Computed values

γ-CuI (F$\bar{4}$3m) / DFT (LDA) / calculated smallest direct gap: 1.180 eV [expt.: band gap 3.12 eV (γ, zincblende, 0 K, direct)]
sphalerite (ZnS), at 3 GPa / B3LYP / calculated smallest direct gap: 3.800 eV [expt.: ZnS (F-43m) at ambient pressure: band gap 3.7 eV (295 K, optical transmission)]
B1 PbSe, +1.5% uniaxial strain along [001] / DFT (LDA) (remark: doubtful: the gap is so narrow that the bands may be crossed or inverted) / calculated smallest direct gap: 0.025 eV [expt.: unstrained PbSe (rocksalt, Fm-3m): smallest direct gap 0.29 eV (300 K, direct)]
zirconium oxide (ZrO$_2$) (I4$_1$/amd), on the lattice of TiO2 / DFT (PBEsol) / calculated smallest direct gap: 3.909 eV [expt.: unstrained ZrO2 (monoclinic, P21/c): smallest direct gap 5.3 eV (electron energy loss spectroscopy)]
zinc blende CdTe, +1% biaxial strain in the (001) plane / HSE06@PBE / calculated smallest direct gap: 1.370 eV [expt.: unstrained CdTe (F-43m): band gap 1.47 eV (300 K)]
wurtzite ZnO, +2.25% uniaxial strain along [0001] / PBE0@PBE / calculated smallest direct gap: 3.260 eV [expt.: unstrained ZnO (P63mc): band gap 3.4 eV (298 K)]
magnesium oxide (MgO) (Fm$\bar{3}$m) / GW (G0W0@PBE) / calculated smallest direct gap: 7.214 eV [expt.: band gap 7.8 eV (rock-salt, approximate)]
HfSiO$_4$ (I4$_1$/amd), at 3 GPa / HSE06@PBE / calculated smallest direct gap: 7.913 eV
Cd$_2$SSe (P$\bar{4}$m2), -2.4% biaxial strain in the (001) plane / DFT (PBEsol) / calculated smallest direct gap: 0.601 eV
In$_2$AlP$_2$Sb (I$\bar{4}$m2) / PBEsol0 / calculated smallest direct gap: 1.617 eV
rock-salt LiCl (Fm-3m), at 6 GPa / DFT (PBEsol) / calculated smallest direct gap: 7.013 eV [expt.: LiCl (NaCl structure, Fm-3m) at ambient pressure: band gap 9.3 eV]
B$_2$NP (P3m1), +0.75% biaxial strain in the (0001) plane / DFT (LDA) / calculated smallest direct gap: 1.098 eV